DFT results

Calculations on a (001)-oriented tetragonal Pt2 Ru1 surface (I4/mmm) (11.7 Å thick layer) with DFT-HSE06 yield a work function of 5.42 eV.
With rVV10, we obtain for a nanosheet of orthorhombic S1 Se1 W1 (Pmma) (2L) a calculated band gap of 1.23 eV. As measured, S1 Se1 W1 (P3m1) has an optical gap of 1.89 eV (film, 1 layer, 4 K, reflectance contrast and photoluminescence).